Calculated properties

hexagonal molybdenum dinitride in P6_3/mmc was studied in LDA, where its V/N equals 9 Å³ per atom.
Pb4Zn2S3Se3 in P3m1 was studied in r2SCAN, where its V/N equals 31 Å³ per atom.
Within MACE-MPA-0 (machine-learned potential), cubic NbTiVW in F-43m is found to have a V/N of 16 Å³ per atom.
hexagonal AgAl2AuO4 in P-6m2 (under 5 GPa) was studied in r2SCAN, where its V/N equals 11 Å³ per atom.
Within LDA, tetragonal CaCl4Pb in P4/mmm is found to have a V/N of 25 Å³ per atom.
LaCo2NiCu2 in Cccm was studied in PET-OMat-S (machine-learned potential), where its V/N equals 15 Å³ per atom.
Within BEEF-vdW, triclinic Ag2AlGaSe6Zn2 in P1 is found to have a V/N of 25 Å³ per atom.
orthorhombic As2CoRh in Pmn2_1 was studied in optB88-vdW, where its V/N equals 15 Å³ per atom.
TaPd2Al in P4/mmm was studied in r2SCAN, where its V/N equals 15 Å³ per atom.
tetragonal Cd2S4Sn in I-42m was studied in LDA, where its V/N equals 24 Å³ per atom.
Within SevenNet-0+D3(BJ) (machine-learned potential), RhAlBr6 in C2 is found to have a V/N of 27 Å³ per atom.
Within HSE06, hexagonal CuInY in P6_3/mmc is found to have a V/N of 22 Å³ per atom.
Within PET-OMAD-S (machine-learned potential), wurtzite beryllia is found to have a V/N of 7 Å³ per atom. Experimentally, BeO (P63mc) has a volume of 6.90 Å³/atom (diffraction).
Within HSE06, monoclinic NOSb in Cc (-0.5% biaxial strain parallel to (001)) is found to have a V/N of 21 Å³ per atom.
Within MACE-MPA-0+D3(BJ) (machine-learned potential), monoclinic Cd3S3TeZn in Pm (+1% biaxial strain parallel to (010)) is found to have a V/N of 26 Å³ per atom.
Heusler TiCo2Al in Fm-3m was studied in EAM (force field), where its V/N equals 14 Å³ per atom.